DFT results

Within EAM (force field), FeCo4Pt5 (Pmmm) is found to have a compression modulus of 231 GPa.
Within SevenNet-0 (machine-learned potential), LiFeSn2O6 (R3) is found to have a compression modulus of 124 GPa.
SrAl2Ge2 (Fmmm) was studied in r2SCAN (remark: doubtful: it relaxed to a cell whose proportions differ from the given one's by over 8%), where its compression modulus equals 51 GPa.
Within MACE-MPA-0 (machine-learned potential), AlGa3Ti2O10 (Cm) is found to have a compression modulus of 155 GPa.
BeZnTeSe (Pmc21) was studied in r2SCAN, where its compression modulus equals 62 GPa.
Within PET-OMat-S (machine-learned potential), Zr6C3N (C2) is found to have a compression modulus of 157 GPa.
Pt4Ag2Se3S3 (P3m1) was studied in SOGGA, where its compression modulus equals 74 GPa.
In3Ti2SnO6 (C2/m) was studied in PBEsol, where its compression modulus equals 127 GPa.
Within r2SCAN, TiPtIn (P-62m) is found to have a compression modulus of 151 GPa.
body-centered cubic tantalum metal was studied in PBEsol, where its compression modulus equals 205 GPa. Measurements on it find a bulk modulus of 196 GPa (single crystal, 298 K, ultrasonic pulse superposition).
Ca4SnGeTe6 (C2/m) was studied in PBEsol, where its compression modulus equals 43 GPa.
PdCuSn (I4/mmm) was studied in PET-MAD-S 1.6 (machine-learned potential), where its compression modulus equals 110 GPa.
CdZn4Se2Te3 (Cm) was studied in PET-OMAD-S (machine-learned potential), where its compression modulus equals 51 GPa.
Fe5Ir6Ga (C2/m) was studied in PET-OMat-S (machine-learned potential) (remark: not the ground state), where its compression modulus equals 326 GPa.
HfGaAl (P4/nmm) was studied in LDA, where its compression modulus equals 126 GPa.
Within PBEsol, CdSnAsSb (R3m) is found to have a compression modulus of 45 GPa.
Fe4Pd4Ni (I4/mmm) was studied in EAM (force field), where its compression modulus equals 169 GPa.
Within HSE06, KRb4AuO2Te (P4/mmm) is found to have a compression modulus of 21 GPa.
Within PET-OMAD-S (machine-learned potential), BaMgCu (P-62m) is found to have a compression modulus of 28 GPa.
LaPt2Ge (Pnma) was studied in PET-OMat-S (machine-learned potential), where its compression modulus equals 114 GPa.
MoPt5 (Cmmm) was studied in EAM (force field), where its compression modulus equals 246 GPa.
CsK2Br3 (Immm) was studied in PET-OMat-S (machine-learned potential), where its compression modulus equals 12 GPa.
Within r2SCAN, Ge2TeS3 (C2) is found to have a compression modulus of 21 GPa.
Ga4AlBAs4Sb2 (Cm) was studied in SevenNet-0+D3(BJ) (machine-learned potential), where its compression modulus equals 68 GPa.
Within MACE-MPA-0 (machine-learned potential), WCo7Rh (Imm2) is found to have a compression modulus of 220 GPa.
Within PBEsol, SrAg4 (I4/mmm) is found to have a compression modulus of 62 GPa.
Hf2ZrNi4Si4 (Immm) was studied in PBEsol, where its compression modulus equals 189 GPa.
GdCuGe (P63/mmc) was studied in PET-OMat-S (machine-learned potential), where its compression modulus equals 81 GPa.
BeCdHg2Te4 (I-4) was studied in MACE-MPA-0 (machine-learned potential), where its compression modulus equals 38 GPa.
V8O (P42/mnm) was studied in r2SCAN, where its compression modulus equals 210 GPa.
Tl4Cr2F2I5Cl (C2/m) was studied in PBEsol, where its compression modulus equals 29 GPa.
Hf2BiSb5 (Cm) was studied in PBEsol, where its compression modulus equals 80 GPa.